First-principles data

| Formula | Space group | System | Method | Remark | Result | experiment |
|---|---|---|---|---|---|---|
| orthorhombic tantalum platinum nitride Ta$_{3}$PtN | Pmmm | - | PBEsol | - | density of states within about 0.2 eV of the Fermi energy 0.648 states/eV per atom | - |
| cubic barium tungsten fluoride BaWF$_{6}$ | Fm$\bar{3}$m | -1% [001] uniaxial strain | PBEsol | - | average volume per atom 23.0 Å^3/atom | - |
| otavite (CdCO3) | R-3c | - | PET-OMAD-S (machine-learned potential) | - | bulk modulus K 100 GPa | bulk modulus = 97 GPa |
| tetragonal CuBa$_{4}$LiC$_{2}$O$_{10}$ | I$\bar{4}$2m | - | HSE06 | - | computed band gap E$_{g}$ 2.75 eV | - |
| NbRuSi | P-6m2 | +2% biaxial strain in the (10-10) plane | rev-vdW-DF2 | without LO-TO splitting | highest Γ-point phonon frequency 368 cm-1 | - |
| Mg2TiCu | I4/mmm | - | PET-OMat-S (machine-learned potential) | - | elastic stiffness c44 59.29 GPa; Poisson's ratio ν$_{H}$ in the Hill approximation 0.256; polycrystalline longitudinal sound velocity 5.613 km/s; shear sound speed (polycrystalline) 3.214 km/s; Debye temperature (elastic) 407.9 K | - |
| Al2RuCu | Fm-3m | on the lattice of Ti2RuCu | PET-OMat-S (machine-learned potential) | - | softest optical mode frequency at q = 0 (negative if unstable) 114.5 cm-1 | - |
| monoclinic ordered AgAlSe$_{1.5}$S$_{0.5}$ | C2 | - | r2SCAN | - | conduction-band effective mass 0.18 m_e | - |
| Y2C3N6 | C2/m | - | PBEsol | - | conduction-band effective mass 0.78 m_e | - |
| Ga3AlN3As | Pm | - | PET-MAD-S 1.6 (machine-learned potential) | - | E$_{form}$ -0.54 eV atom⁻¹ | - |
| orthorhombic HfPb$_{2}$OS$_{3}$ | Immm | - | DD-r2SCANH | - | computed band gap E$_{g}$ 1.55 eV | - |
| rock-salt MgSe | Fm-3m | - | HSE06+D3 | - | highest zone-center phonon frequency of the computed cell 335.9 cm-1 | - |
| PtAu | P4/mmm | 1 + 1 superlattice | r2SCAN+SOC | - | average volume per atom 16.3 Å^3/atom | - |
| NiSn | P63/mmc | -0.75% uniaxial strain along [0001] | HSE06 | - | average volume per atom 16.8 Å^3/atom | unstrained NiSn (P63/mmc): volume = 18.18 Å³/atom (diffraction) |
| AgNi2VS4 | P-42m | +1.2% uniaxial strain along [110] | r2SCAN | - | lattice constant a 5.345 Å; cell parameter along the c axis 5.807 Å; density 4.050 g/cc; average distance from each atom to its closest neighbor 2.254 Å; minimum first-shell distance around Ni 2.224 Å; longest Ni–neighbour distance in the first coordination sphere 2.226 Å | - |
| Sb4O7 | P-1 | - | r2SCAN+D3(BJ)-ATM | - | conduction-band effective mass 0.84 m_e | - |